DFT results

lonsdaleite Si | DFT-r2SCAN | volume: 20.1 Å^3/atom [measured: Si (Fd-3m): volume 20.02 Å³/atom (300 K, diffraction)]